Calculations on Hf1 O6 V2 in C2/m, #12 with HSE yield a calculated minimum direct band gap of 2.81 eV. With r²SCAN, we obtain for Be1 Se1 in Pmmn, #59 a calculated minimum direct band gap of 3.09 eV. Experiment gives Be1 Se1 (zincblende, F-43m) a smallest direct gap of 5.5 eV (direct gap at zone centre). Calculations on Mg1 Te1 in F-43m, #216 with HSE yield a calculated minimum direct band gap of 3.27 eV and a calculated SOC-corrected band gap of 2.99 eV. Experimentally, it has a band gap of 3.5 eV (quoted in the Experimental column of Table 1). With HSE, we obtain for Lu2 O4 Sr1 in Pnma, #62 a calculated minimum direct band gap of 5.30 eV.